First-principles data

[HSE06 hybrid DFT] ZnSnAsSb in Cc, No. 9 (remark: doubtful: it includes the strain energy of another functional's geometry): energy of formation = -0.2 eV per atom
[SCAN+rVV10] BaAgBiSe3(0 1 0) in P21/m, No. 11, 4.3 Å slab (remark: doubtful: it includes the strain energy of another functional's geometry): surface energy = 0.5 J/m²
[r2SCAN meta-GGA] PdAu2Al6 in C2/m, No. 12, neutral Al vacancy (next to 6 Al, 2 Au and 2 Pd), supercell of 45 atoms: density of states within about 0.4 eV of the Fermi level = 0.328 states/eV per atom
[SOGGA] Cd2Ir2Al3Sn in Cm, No. 8: energy of formation = -0.3 eV per atom
[SevenNet-0+D3(BJ) (machine-learned potential)] SrBi2O6 in P-31m, No. 162, Ru dopant on a Bi site, 1 of 6 replaced: substitution energy = 0.1 eV
[r²SCAN+D3(BJ)] ordered W0.2Mo0.8Se2 in Cm, No. 8, ultrathin sheet, 2-layer: cleavage energy = 0.5 J/m²
[PET-OMat-S (machine-learned potential)] Au3Ag4In2 in C2/m: lowest optical phonon at the zone centre (negative if imaginary) = 43.38 cm⁻¹
[EAM (force field)] Co2Pt4Ni3 in C2/m, No. 12: volume = 12 Å³ per atom
[GGA-PBEsol] TlInSe in C2/m, (100) surface, 16.2 Å film: surface energy = 0.3 J/m²
[r²SCAN+rVV10] KBiSSe in R3m: volume = 28 Å³ per atom
[GGA-PBEsol] Au8Al in C2/m, No. 12: lattice constant a = 9.613 Å, lattice constant b = 8.791 Å, lattice constant c = 3.896 Å, density = 17.64 g/cm³, mean distance to the nearest neighbour = 2.806 Å, β of the conventional cell = 113.6 °
[GGA-PBEsol] CaMg2Cu2(1 0 0) in I4/mmm, No. 139, 4.2 Å slab: surface energy = 0.9 J/m²
[PET-OMat-S (machine-learned potential)] Hf2Nb2CN2 in Imm2, No. 44: lowest optical phonon at the zone centre (negative if imaginary) = 132.2 cm⁻¹
[optB88-vdW] ZrMoN2 in R-3, No. 148, Sc dopant on a Zr site (site 2 of 2), 1 of 12 replaced (remark: doubtful: it includes the strain energy of another functional's geometry): substitution energy = -0.2 eV
[r2SCAN meta-GGA] CoNi3 in P-6m2: lattice constant a = 2.460 Å, lattice constant c = 8.072 Å
[AM05] Ca3Pd7Ag2 in C2/m, neutral Ca vacancy (16-fold site), 36-atom cell, from the pure elements (remark: doubtful: it includes the strain energy of another functional's geometry): defect formation energy = 3.6 eV
[B3PW91] α-PbO2-type GeO2: theoretical widest gap near the Fermi level = 4.207 eV, theoretical gap between filled and empty levels = 4.207 eV [measured: GeO2 (rutile, P42/mnm): band gap 4.68 eV (10 K, optical absorption)]
[GGA-PBEsol] ZnInNO in Pmc21, (010) surface, 5.8 Å film (remark: doubtful: the cells may differ in a second way, such as a distortion that only some of them made, so their differences needn't come from the stated change): surface energy = 0.6 J/m²
[AM05] Sc3RuAg2(1 1 0) in P4/mmm, No. 123, 4.6 Å slab (remark: doubtful: it includes the strain energy of another functional's geometry): surface energy = 1.5 J/m²
[r2SCAN meta-GGA] Tl2CrF6 in P-3m1: density of states within about 0.2 eV of the Fermi level = 0.519 states/eV per atom, spin polarisation near the Fermi level = 100 %, largest spin moment on one atom = 1.874 μB
[TM] TaW2S4Se2, sheet: density of states within about 0.4 eV of the Fermi level = 0.332 states/eV per atom
[HSE06 hybrid DFT] IrCuO4 in I41md, No. 109, neutral O vacancy (next to 1 Cu and 2 Ir), supercell of 24 atoms: density of states within about 0.4 eV of the Fermi level = 0.304 states/eV per atom
[DFT-LDA] NaCl-type ScS, Zn dopant on a Sc site, doped with 12.5% zinc: density of states within about 0.4 eV of the Fermi level = 0.558 states/eV per atom
[r2SCAN meta-GGA] Cr2As in P4/nmm, Mo substituting for Cr (9-fold site), 1 in 16 (remark: doubtful): lattice constant a = 3.808 Å, lattice constant c = 6.366 Å, mean distance from the doped site to its 9 nearest neighbours = 2.736 Å, change in volume per atom = -0.595 %